Calculated properties

[DFT-r2SCAN] magnesium orthosilicate (Fd-3m): average volume per atom = 9.4 Å³/atom; vs experiment: volume 9.36 Å³/atom (diffraction)
[DFT-r2SCAN] Ho3Tm2S6 (C2/m): average volume per atom = 21.9 Å³/atom
[DFT-r2SCAN] RuAsP (Pmn21): volumetric mass density = 7.30 g/cc, decomposition energy ΔE_d (compound minus competing phases) = 6 meV per atom, cohesive energy E_c = 4.75 eV/atom; vs experiment: RuAsP (loellingite, Pnnm): density 7.41 g/cm³ (298 K)
[a fit to the RPA's screening (on r²SCAN's bands)] PZT 50/50 (Amm2): screening parameter μ = 1.38 Å⁻¹
[r²SCAN with independent particles and HSE06's gap, at long wavelengths] InS9 (R-3), gap: HSE06, wavelength: 589, thickness: 500: static refractive index in the independent-particle approximation = 2.59, Δn(ω→0) in the IPA = 0.164
[DFT-r2SCAN] ZrNi2B2C (I4/mmm), (110)-oriented surface, no spin: specific surface energy = 2.11 J/m²
[DFT-r2SCAN] MoO3 (P21): compression modulus = 33 GPa
[Boltzmann equation in PET-MAD, on a structure that the potential relaxed and DFT didn't] Ba3NiC6 (P63/m), temperature: 300: κ_C/(κ_P + κ_C) at room temperature (phonon BTE, ML potential) = 8.64 %, τ_4ph⁻¹/τ_tot⁻¹ for heat-carrying phonons at room temperature (machine-learned potential, Boltzmann equation) = 24.5 %, thermal-conductivity-weighted median phonon mean free path at room temperature from the BTE with a machine-learning interatomic potential = 34.8 nm, MLIP lattice thermal conductivity in the a direction at room temperature from the phonon BTE = 1.53 W/mK, phononic thermal conductivity κ_ph parallel to the crystallographic b axis at room temperature from the BTE with a machine learning potential (MLP) = 1.53 W/mK, lattice thermal conductivity along the c axis at room temperature (BTE, MLIP) = 3.01 W/mK
[DFT-r2SCAN] RbSb2 (C2/m): volumetric mass density = 4.69 g/cc, cohesive energy E_c = 2.35 eV/atom
[DFT-r2SCAN] RbPr2LuRe2O12 (C2/c): average volume per atom = 18.4 Å³/atom
[DFT-r2SCAN] SrPtBi (F-43m): volumetric mass density = 9.59 g/cc, decomposition energy ΔE_d (compound minus competing phases) = 147 meV per atom, cohesive energy E_c = 3.98 eV/atom, D(E_F) = 0.84 per eV per atom
[DFT-HSE06] La2Ti5O13 (C2): calculated minimum vertical gap between the valence and conduction bands = 3.44 eV, calculated E_gap with SO coupling = 3.44 eV
[DFT-r2SCAN] NdAg2Zn2(AsO4)3 (I41/acd): compression modulus = 121 GPa
[r²SCAN+rVV10] Li3Mg2Cu3Ge3 (Imm2): magnetic moment = 0.00 μB/atom
[DFT-HSE06] GeSeS (P21/c), carriers: holes: HSE06 hole effective mass along the lightest direction = 0.60 m_0, maximum effective mass of holes over all directions with the HSE06 hybrid functional = 4.58 m_0, assured valence-band density of states effective mass at the HSE06 level = 1.55 m_0, p-type Fermi surface complexity factor calculated with the HSE06 hybrid functional = 1.8, assured hole Fermi surface complexity factor (HSE06) = 1.6, minimum same-k energy spacing between the topmost valence band and the next near the valence band maximum in HSE06 = 0.14 eV
[r²SCAN+U] CdNiPtO4 (P4122), temperature: 300, grain: 50: four-phonon scattering fraction for heat-carrying modes at room temperature from the Boltzmann transport equation with r2SCAN+U = 3.7 %, MFP above which phonons contribute half of κ_L at room temperature from the Boltzmann transport equation with r²SCAN+U = 139.2 nm, fraction of bulk lattice thermal conductivity retained at a grain size of 50 nm (300 K, r2SCAN+U) = 33 %